| Compound | Space group | experimental value | Method | Remark | Result |
|---|---|---|---|---|---|
| In2S3 | Cmc21 | In2S3 (β, I41/amd): electronic permittivity 6.5 (300 K, n-type); In2S3 (γ, P-3m1): refractive index 2.84 (300 K, Sb-doped) | r2SCAN and r2SCAN+rVV10 | - | electronic permittivity 6.24; ionic permittivity 5.11; refractive index 2.50; birefringence 0.297; reflectance below the gap 0.183; electronic polarisability 18.1 Å³ per formula unit |
| BPSe4 | I-4, No. 82 | - | r2SCAN | - | electronic permittivity 7.02; ionic permittivity 1.47; refractive index 2.65; birefringence 0.009; reflectance below the gap 0.204; electronic polarisability 22.2 Å³ per formula unit |
| Ca2ZnSnF8 | P2/m | - | r2SCAN | has imaginary modes | electronic permittivity 2.69; refractive index 1.64; birefringence 0.035; reflectance below the gap 0.059; electronic polarisability 13.9 Å³ per formula unit; highest polar longitudinal frequency 451 cm-1 |
| SrAg2SnSeS3 | P1, No. 1 | - | r2SCAN and r2SCAN+rVV10 | - | electronic permittivity 6.71; ionic permittivity 7.31; refractive index 2.59; birefringence 0.320; reflectance below the gap 0.196; electronic polarisability 30.3 Å³ per formula unit |
| 2H-WTe2 | P63/mmc | - | r2SCAN and r2SCAN+rVV10 | - | electronic permittivity 14.4; ionic permittivity 0.69; refractive index 3.80; birefringence 1.336; reflectance below the gap 0.340; electronic polarisability 15.0 Å³ per formula unit |
| K2Cu2GeS4 | P2/c, No. 13 | - | r2SCAN | - | electronic permittivity 5.20; ionic permittivity 5.66; refractive index 2.28; birefringence 0.376; reflectance below the gap 0.152; electronic polarisability 27.0 Å³ per formula unit |
| Zn2AsPO7 | Cm, No. 8 | - | HSE06 | - | electronic permittivity 3.08; refractive index 1.75; birefringence 0.028; reflectance below the gap 0.075; electronic polarisability 12.3 Å³ per formula unit |
| dilithium peroxide (Li2O2) | P-6m2, No. 187 | - | r2SCAN | - | electronic permittivity 2.74; ionic permittivity 6.69; refractive index 1.65; birefringence 0.291; reflectance below the gap 0.061; electronic polarisability 2.86 Å³ per formula unit |
| cobalt(II) pyrovanadate (Co2V2O7) | C2/m, No. 12 | - | r2SCAN+U and HSE06 | - | electronic permittivity 4.95; ionic permittivity 52.1; refractive index 2.22; birefringence 0.065; reflectance below the gap 0.144; electronic polarisability 17.9 Å³ per formula unit |
| silver(I) hexafluorophosphate (AgPF6) | Fm-3m, No. 225 | - | HSE06 | - | electronic permittivity 1.79; refractive index 1.34; birefringence 0.000; reflectance below the gap 0.021; electronic polarisability 6.69 Å³ per formula unit |
| Rb2KMoF6 | Fm-3m, No. 225 | - | r2SCAN+U and HSE06 | has imaginary modes | electronic permittivity 2.07; refractive index 1.44; birefringence 0.000; reflectance below the gap 0.032; electronic polarisability 11.8 Å³ per formula unit; highest polar longitudinal frequency 544 cm-1 |
| Na2TiO3 | C2/c, No. 15 | - | HSE06 | - | electronic permittivity 2.91; refractive index 1.71; birefringence 0.223; reflectance below the gap 0.068; electronic polarisability 7.38 Å³ per formula unit |
| CaLa4Cu6S10 | P-1, No. 2 | - | HSE06 | - | electronic permittivity 7.10; refractive index 2.66; birefringence 0.089; reflectance below the gap 0.206; electronic polarisability 66.8 Å³ per formula unit |
| CuZn2WO6 | P1, No. 1 | - | r2SCAN and HSE06 | - | electronic permittivity 4.73; ionic permittivity 24.1; refractive index 2.18; birefringence 0.152; reflectance below the gap 0.137; electronic polarisability 14.6 Å³ per formula unit |
| Ruddlesden–Popper Li2SrTa2O7 | I4/mmm, No. 139 | - | r2SCAN | - | electronic permittivity 4.23; ionic permittivity 48.2; refractive index 2.06; birefringence 0.076; reflectance below the gap 0.120; electronic polarisability 17.5 Å³ per formula unit |
| MnInF5 | C2/c, No. 15 | - | HSE06 | - | electronic permittivity 2.18; refractive index 1.47; birefringence 0.028; reflectance below the gap 0.037; electronic polarisability 6.96 Å³ per formula unit |
| α-molybdenum(IV) telluride | - | electronic permittivity 20.3 (2H, in the basal plane, infrared reflectivity), refractive index 4.9 (2H, single crystal, in the basal plane, 77 K, long-wavelength limit, n-type), size of the birefringence 1.54 (roughly, negative, for light of 1,550 nm, by spectroscopic ellipsometry, on exfoliated multilayer flakes) | HSE06 | - | electronic permittivity 14.9; refractive index 3.86; birefringence 1.382; reflectance below the gap 0.346; electronic polarisability 15.1 Å³ per formula unit |
| Ca3As2P | P-62m | - | r2SCAN and r2SCAN+rVV10 | - | electronic permittivity 8.49; ionic permittivity 4.14; refractive index 2.91; birefringence 1.080; reflectance below the gap 0.239; electronic polarisability 25.8 Å³ per formula unit |
| BiTa7O19 | P-6c2, No. 188 | - | HSE06 | - | electronic permittivity 5.00; refractive index 2.24; birefringence 0.054; reflectance below the gap 0.146; electronic polarisability 45.9 Å³ per formula unit |
| Bi2CuScS5 | Cmc21 | - | r2SCAN | - | electronic permittivity 9.38; ionic permittivity 14.0; refractive index 3.06; birefringence 0.256; reflectance below the gap 0.258; electronic polarisability 36.3 Å³ per formula unit |
| MgTiNi2Bi2 | I-42d, No. 122 | - | r2SCAN | - | electronic permittivity 26.3; ionic permittivity 6.35; refractive index 5.13; birefringence 0.020; reflectance below the gap 0.454; electronic polarisability 24.3 Å³ per formula unit |
| Hg2GeO4 | Fddd, No. 70 | - | HSE06 | - | electronic permittivity 4.14; refractive index 2.03; birefringence 0.238; reflectance below the gap 0.116; electronic polarisability 12.7 Å³ per formula unit |
| caesium tetrachloroferrate(III) (CsFeCl4) | Pnma, No. 62 | - | r2SCAN+U+rVV10 and HSE06 | - | electronic permittivity 2.76; refractive index 1.66; birefringence 0.004; reflectance below the gap 0.062; electronic polarisability 16.7 Å³ per formula unit; highest polar longitudinal frequency 415 cm-1 |
| BiGaTeO6 | P312, No. 149 | - | HSE06 | - | electronic permittivity 4.42; refractive index 2.10; birefringence 0.009; reflectance below the gap 0.126; electronic polarisability 14.7 Å³ per formula unit |
| lanthanum yttrium sulfide (LaYS3) | Pnma, No. 62 | - | r2SCAN | - | electronic permittivity 6.91; ionic permittivity 11.8; refractive index 2.63; birefringence 0.037; reflectance below the gap 0.201; electronic polarisability 18.6 Å³ per formula unit |
| PtSnSe4 | C2/m, No. 12 | - | r2SCAN and r2SCAN+rVV10 | - | electronic permittivity 12.4; ionic permittivity 4.11; refractive index 3.53; birefringence 0.582; reflectance below the gap 0.311; electronic polarisability 27.0 Å³ per formula unit |
| ZnMnGa4Se8 | C2 | - | HSE06 | - | electronic permittivity 6.40; refractive index 2.53; birefringence 0.032; reflectance below the gap 0.188; electronic polarisability 51.9 Å³ per formula unit |
| PbIn2S4 | Pnma | - | r2SCAN | - | electronic permittivity 9.11; ionic permittivity 41.7; refractive index 3.02; birefringence 0.015; reflectance below the gap 0.252; electronic polarisability 27.6 Å³ per formula unit |
| MgHg2Se3 | Imm2, No. 44 | - | r2SCAN and r2SCAN+rVV10 | - | electronic permittivity 8.19; ionic permittivity 7.64; refractive index 2.86; birefringence 0.143; reflectance below the gap 0.233; electronic polarisability 28.2 Å³ per formula unit |
| cubic trilithium bismuthide | - | - | r2SCAN | - | electronic permittivity 10.7; ionic permittivity 14.4; refractive index 3.27; birefringence 0.000; reflectance below the gap 0.282; electronic polarisability 13.7 Å³ per formula unit |
| AgGaOS | P2_1/c, No. 14 | - | r2SCAN | has imaginary modes | electronic permittivity 5.39; ionic permittivity 4.21; refractive index 2.32; birefringence 0.205; reflectance below the gap 0.158; electronic polarisability 10.4 Å³ per formula unit |
| BaSr2MgSi2O8 | P-3m1, No. 164 | - | HSE06 | - | electronic permittivity 3.06; refractive index 1.75; birefringence 0.036; reflectance below the gap 0.074; electronic polarisability 17.9 Å³ per formula unit |